{"compound": "Pt5RuZn4", "space_group": "P4/mmm", "method": "r2SCAN meta-GGA", "density of states within about 0.2 eV of the Fermi level [states/eV per atom]": 0.495}
{"compound": "BaCu3O4", "space_group": "Cmmm, No. 65", "system": "+2.25% axial strain in the [001] direction", "method": "r2SCAN meta-GGA", "remark": "doubtful", "net magnetic moment [μB per atom]": 0.12}
{"compound": "chromium titanium aluminium carbide", "space_group": "P63/mmc, No. 194", "system": "under uniaxial strain of +2% in the [0001] direction, other dimensions fixed", "method": "r2SCAN meta-GGA", "net magnetic moment [μB per atom]": 0.49}
{"compound": "InSH", "space_group": "Pm", "system": "-1% uniaxial strain along [001]", "method": "r2SCAN+D3(BJ)", "energy relative to the unstrained cell [meV/atom]": 0.472, "uniaxial stress, positive in tension [GPa]": -0.589}
{"compound": "SrZrTeO6", "space_group": "P312, No. 149", "method": "DD-r2SCANH", "theoretical band gap [eV]": 5.98}
{"compound": "V2Rh3Pt", "space_group": "Cmmm, No. 65", "method": "r2SCAN meta-GGA", "longest distance from Pt to its first shell of neighbours [Å]": 2.701}
{"compound": "HgSiSe", "space_group": "P21/m, No. 11", "method": "DFT (PBEsol)", "reflectance at 589 nm [%]": 67.40, "refractive index at 193 nm": 1.406, "extinction coefficient at 193 nm": 1.874}
{"compound": "NbWTe4", "system": "2D sheet, uniaxial strain εyy = +1%, y in-plane and ⊥ shortest lattice vector", "method": "WC", "density of states within about 0.2 eV of the Fermi level [states/eV per atom]": 0.687}
{"compound": "Ba3V2O7", "space_group": "I4/mmm, No. 139", "system": "ferromagnetic (110) planes stacked antiferromagnetically", "method": "DFT (PBEsol)", "remark": "doubtful: a label or description may not fit the structure that was computed", "energy relative to the ferromagnetic start [meV per V atom]": -0.23}
{"compound": "CrAl2", "space_group": "P6/mmm, No. 191", "method": "r2SCAN meta-GGA", "remark": "doubtful", "mean Fermi velocity [10⁵ m/s]": 2.463}
{"compound": "antimony(V) chloride", "space_group": "P21/c, No. 14", "method": "PET-MAD-S 1.6+D3(BJ) (machine-learned potential)", "volume [Å³ per atom]": 27.2, "observed": "volume = 27.27 Å³/atom (diffraction)"}
{"compound": "CsNbS2", "space_group": "P-6m2, No. 187", "method": "RPA@r2SCAN", "formation energy [eV per atom]": -1.35}
{"compound": "NbMoS4", "space_group": "R3m, No. 160", "system": "+3% shear, axes [11-20] and [1-100]", "method": "GFN1-xTB (tight binding)", "density of states within about 0.2 eV of the Fermi level [states/eV per atom]": 0.736}
{"compound": "molybdenum(III) sulfide", "space_group": "P21/m, No. 11", "system": "biaxially strained by +0.75% in the (001) plane", "method": "GFN1-xTB (tight binding)", "remark": "doubtful: it relaxed to a cell whose proportions differ from the given one's by over 8%", "theoretical band gap [eV]": 0.00}
{"compound": "Mo2ZnO4", "space_group": "Fd-3m, No. 227", "method": "mBEEF", "theoretical band gap [eV]": 0.00}
{"compound": "TiFeRhGe", "space_group": "F-43m", "method": "DFT (PBEsol)", "bulk modulus [GPa]": 218}
{"compound": "Ba2MgRhO6", "space_group": "Fm-3m, No. 225", "method": "HSE06 hybrid DFT", "remark": "not the ground state; doubtful: it includes the strain energy of another functional's geometry", "formation energy [eV per atom]": -1.98}
{"compound": "IrPt3", "space_group": "Pm-3m, No. 221", "method": "WC", "remark": "doubtful", "density of states within about 0.2 eV of the Fermi level [states/eV per atom]": 1.593, "mean Fermi velocity [10⁵ m/s]": 3.203}
{"compound": "Ta8Ni3Pt", "space_group": "Ibam, No. 72", "method": "PET-OMat-S (machine-learned potential)", "formation energy [eV per atom]": -0.29}
{"compound": "tin(II) selenide", "space_group": "P-6m2, No. 187", "method": "DFT-LDA", "bulk modulus [GPa]": 52, "observed": "SnSe (alpha-SnSe, GeS type, orthorhombic Pnma): bulk modulus = 31.1 GPa (synchrotron powder XRD in DAC)"}
{"compound": "TcAuF6", "space_group": "R-3, No. 148", "method": "r2SCAN meta-GGA", "formation energy [eV per atom]": -1.72}
{"compound": "Ac2HfN2S2", "space_group": "I4/mmm, No. 139", "system": "-1.5% axial strain in the [001] direction", "method": "DD-r2SCANH", "theoretical band gap [eV]": 2.11}
{"compound": "BeSe", "space_group": "P63/mmc", "system": "at 8 GPa", "method": "evGW0@r2SCAN", "theoretical band gap [eV]": 1.02, "observed": "BeSe (F-43m) at ambient pressure: band gap = 4.0 eV"}
{"compound": "Zr3Sn", "space_group": "Cmcm", "method": "DFT (PBEsol)", "volume [Å³ per atom]": 21.5, "observed": "Zr3Sn (Pm-3n): volume = 22.31 Å³/atom (diffraction)"}